Calculated properties

Within rSCAN, ZrTiO4 (P-4m2) (at 10 GPa) is found to have a mean atomic volume of 10.0 Å³ per atom.
When unstrained InAs (F-43m) is measured, the volume is 27.79 Å³/atom (diffraction). Within r2SCAN+D4, InAs (+1% equibiaxial strain in (001)) is found to have a mean atomic volume of 28.4 Å³ per atom.
Measurements on unstrained HgTe (F-43m) find a volume of 33.70 Å³/atom (diffraction). Within DFT-r2SCAN, HgTe (P3221) (+1% biaxial strain in the (0001) plane) is found to have a mean atomic volume of 33.5 Å³ per atom.
Within DFT (LDA), Zr6C5N (C2/m) is found to have a mean atomic volume of 12.4 Å³ per atom.
Within DFT-PBEsol, NbVN2 (Pmmn) is found to have a mean atomic volume of 9.4 Å³ per atom.
Within MACE-MPA-0 (machine-learned potential), AgCuGa2Se4 (I-4) (-0.75% uniaxial strain along [110]) is found to have a mean atomic volume of 24.2 Å³ per atom.
Within DFT-PBE, Ca6SnO8 (Fm-3m) is found to have a mean atomic volume of 14.7 Å³ per atom.
Within GFN1-xTB (tight binding), ordered InP0.75As0.25 (R3m) (+2% equibiaxial strain in (0001)) is found to have a mean atomic volume of 27.6 Å³ per atom.
Within DFT-PBEsol, Ti7NiSi8 (Pm) (-1.2% equibiaxial strain in (001)) is found to have a mean atomic volume of 14.0 Å³ per atom.
Within PBE+D3(BJ), ordered Mo0.5W0.5PI (P-6m2) (at 1 GPa) is found to have a mean atomic volume of 19.7 Å³ per atom.
When MoN (P63mc) is measured, the volume is 10.01 Å³/atom (diffraction). MoN (P63/mmc) was studied in DFT (LDA), where its mean atomic volume equals 9.7 Å³ per atom.
Experimentally, RuSn2 (I4/mcm) at ambient pressure has a volume of 19.37 Å³/atom (diffraction). RuSn2 (I4/mcm) (at 15 GPa) was studied in DFT-r2SCAN, where its mean atomic volume equals 17.9 Å³ per atom.
ordered Si0.5Ge0.25Sn0.25 (Pmm2) (ε_[001] = +3%, uniaxial) was studied in DFT-PBEsol, where its mean atomic volume equals 24.2 Å³ per atom.
Experiment gives Si (Ia-3) a volume of 18.26 Å³/atom (diffraction). Si (Ia-3) was studied in Tersoff (force field), where its mean atomic volume equals 18.3 Å³ per atom.
Within DFT-PBE, Co2SSb2O (Pm) (-1.5% equibiaxial strain in (010)) is found to have a mean atomic volume of 15.7 Å³ per atom.
ordered Ta0.5Nb0.5WSe4 (P-6m2) was studied in PBE+D3(BJ), where its mean atomic volume equals 20.6 Å³ per atom.
Within DFT-PBEsol, MgCuP (Pnma) (-1% equibiaxial strain in (100)) is found to have a mean atomic volume of 14.3 Å³ per atom.
Within DFT-PBEsol, TiSi (Cmmm) is found to have a mean atomic volume of 14.1 Å³ per atom.
Within DFT-PBE, ordered SnS0.25Se0.25Te0.5 (P2/m) (+1.5% equibiaxial strain in (001)) is found to have a mean atomic volume of 29.6 Å³ per atom.
Experiment gives unstrained AuCd (Pm-3m) a volume of 18.30 Å³/atom (diffraction). Within DFT-r2SCAN, B2 AuCd (Pm-3m) (+1% biaxial strain in the (110) plane) is found to have a mean atomic volume of 19.1 Å³ per atom.
Within PET-OMat-S (machine-learned potential), NaSr2SiI (P4mm) (ε_[001] = -2%, uniaxial) is found to have a mean atomic volume of 43.2 Å³ per atom.
Within SevenNet-0 (machine-learned potential), MgSiN2 (R3m) (+1.5% equibiaxial strain in (0001)) is found to have a mean atomic volume of 11.4 Å³ per atom.
YGa2N3 (P2_1/m) was studied in PET-OMat-S (machine-learned potential), where its mean atomic volume equals 13.4 Å³ per atom.
Within PET-OMat-S (machine-learned potential), LuRe6Sn6 (P6/mmm) is found to have a mean atomic volume of 19.1 Å³ per atom.
Within DFT-PBE, Ta7Co3B8 (P6/mmm) is found to have a mean atomic volume of 10.8 Å³ per atom.
Within DFT-PBEsol, ordered Ge0.5Si0.5O2 (Pc) (ε_[010] = +0.5%, uniaxial) is found to have a mean atomic volume of 15.3 Å³ per atom.
ordered Ga0.25Al0.75N (Cm) was studied in DFT-PBEsol, where its mean atomic volume equals 10.7 Å³ per atom.
Within SevenNet-l3i5 (machine-learned potential), TlAlNP (R3m) (at 3 GPa) is found to have a mean atomic volume of 17.5 Å³ per atom.
Experiment gives Ge (Fd-3m) a volume of 22.64 Å³/atom (298 K, diffraction). R8 Ge was studied in Tersoff (force field) (remark: doubtful: it relaxed to a cell whose proportions differ from the given one's by over 8%), where its mean atomic volume equals 20.7 Å³ per atom.
Experimentally, KF (Fm-3m) at ambient pressure has a volume of 19.11 Å³/atom (diffraction). Within DFT-PBE, KF (Fm-3m) (at 4 GPa) is found to have a mean atomic volume of 17.9 Å³ per atom.
TiPtSi2 (Pmmm) was studied in PET-MAD-S 1.6 (machine-learned potential) (remark: doubtful), where its mean atomic volume equals 14.0 Å³ per atom.
Within DFT-PBE, SnSi5C6 (P3m1) (-2.4% equibiaxial strain in (0001)) is found to have a mean atomic volume of 10.9 Å³ per atom.